First-principles data

compound & space group & case & theory & remark & result & observed \\
\hline
In3BAs3Sb & Pmm2 & - & r2SCAN & - & theoretical E_g 0.00 eV & - \\
BaSrPdMg & R3m & - & optB86b-vdW & doubtful & mean Fermi velocity ⟨v_F⟩ 2.884 10⁵ m/s & - \\
3R-AgInO2 & - & biaxial ε_∥ = -1.6%, (11-20) plane & PET-OMAD-S (machine-learned potential) & - & mean atomic volume 14.4 Å3/atom & unstrained AgInO2 (R-3m): volume = 14.63 Å³/atom (diffraction) \\
PdCoO2 delafossite & - & +1.6% biaxial strain parallel to (10-10), zero out-of-plane strain & LDA & - & theoretical E_g 0.00 eV & unstrained PdCoO2 (R-3m): band gap = 0 eV (a metal, no gap) \\
Ti5In & P-62m & +1% biaxial strain in the (0001) plane, other dimensions held & r2SCAN & - & density of states N(E) averaged over approximately E_F ± 0.2 eV 0.833 states/eV per atom; strain energy per atom 3.028 meV/atom; mean in-plane normal stress in the tension-positive convention 2.657 GPa & - \\
27R-SiC & R3m & -1% [0001] uniaxial strain & PBEsol & - & static dielectric constant ε_0 10.6 & unstrained SiC (phase not stated, 6-layer polytype): static permittivity = 9.7 (given for both 3C and 6H polytypes) \\
W2Mo2Te5Se3 & Pm & - & BEEF-vdW & doubtful: it includes the strain energy of another functional's geometry & ΔH_f -0.26 eV/atom & - \\
BaCaMg & Imma & - & r2SCAN & - & cell parameter a 7.136 Å; b-axis lattice constant 7.493 Å; unit-cell edge length c 9.642 Å; mass per unit volume 2.599 g cm⁻³; average nearest-neighbor distance ⟨d_NN⟩ 3.670 Å & - \\
BaTiN2 & I-42d & - & r2SCAN & - & electron effective mass 1.55 m₀ & - \\
BaTa2O6 & C2/m & - & r2SCAN+rVV10 & - & mean atomic volume 15.4 Å3/atom & - \\
NbAu2 & Cmcm & - & LDA & - & density of states N(E) averaged over approximately E_F ± 0.2 eV 0.574 states/eV per atom & - \\
Mg2NiCu & Fm-3m & - & EAM (force field) & without LO-TO splitting & maximum zone-center phonon frequency (no LO-TO splitting) 286 cm^-1 & - \\
WTe3Se8 & R-3m & under 2 GPa & rVV10 & - & mean atomic volume 26.7 Å3/atom & - \\
TiNbRu6 & P4/mmm & - & PBEsol & without LO-TO splitting & maximum zone-center phonon frequency (no LO-TO splitting) 237 cm^-1 & - \\
Li2AcBSeS3 & Cm & - & PBEsol & - & electron effective mass 0.44 m₀ & - \\
Cd3HgSSe3 & Amm2 & - & DD-PBE0 & - & theoretical E_g 0.97 eV & - \\
KTlPb2Br6 & R3 & - & rev-vdW-DF2 & - & theoretical smallest direct gap 2.761 eV & - \\
Rb2HfI6 & R-3 & - & PET-OMat-S+D3(BJ) (machine-learned potential) & - & ΔH_f -1.52 eV/atom & - \\
MgCuP & P4/nmm & - & r2SCAN & - & harmonic average of the effective mass of holes over crystal directions 0.197 m₀; shear modulus (VRH average) 49.75 GPa; Young's modulus E in the Hill approximation 128.8 GPa; C11 194.1 GPa; C12 30.27 GPa & - \\
Li6Br2I3Cl & P1 & - & r2SCAN & doubtful & harmonic average of the effective mass of holes over crystal directions 1.272 m₀ & - \\
TaWSiC3 & P3m1 & - & PBEsol & - & ΔH_f 0.22 eV/atom & - \\
Al4N3P & Cm & [010], [100] shear strain component = +1.5% & PET-OMat-S (machine-learned potential) & without LO-TO splitting & maximum zone-center phonon frequency (no LO-TO splitting) 629 cm^-1 & - \\
BeTe & F-43m & - & OFR2 & - & theoretical smallest direct gap 3.785 eV & smallest direct gap = 4.1 eV (zinc blende, 300 K, optical reflection) \\
Ga7PSb6 & I-4m2 & - & PBEsol+D3 & doubtful: it includes the strain energy of another functional's geometry & ΔH_f -0.13 eV/atom & - \\
HfZrB4 & Pmma & 2 + 2 superlattice & BEEF-vdW & - & mean atomic volume 10.1 Å3/atom & - \\
KIF2 & P63/mmc & - & HSE06 & - & theoretical smallest direct gap 3.056 eV & - \\
ZrO2 & Pca21 & -0.5% biaxial strain in the (010) plane & GLLB-SC & - & theoretical smallest direct gap 7.203 eV & unstrained ZrO2 (monoclinic, P21/c): smallest direct gap = 5.3 eV (electron energy loss spectroscopy) \\
NiSbSe & Pmn21 & - & r2SCAN & - & room-temperature resistivity 24.2 micro-ohm cm & - \\
HfTe & P4/nmm & - & r2SCAN & - & density of states N(E) averaged over approximately E_F ± 0.4 eV 0.592 states/eV per atom & - \\
BAl6Sb3As4 & C2/m & - & PET-MAD-S 1.6 (machine-learned potential) & - & mean atomic volume 19.8 Å3/atom & - \\
RbBa2TaO5 & Immm & - & PBEsol & - & ΔH_f -2.78 eV/atom & - \\
Au2In2Sb & P-3m1 & -3% [11-20] uniaxial strain & r2SCAN & - & density of states N(E) averaged over approximately E_F ± 0.2 eV 0.375 states/eV per atom & - \\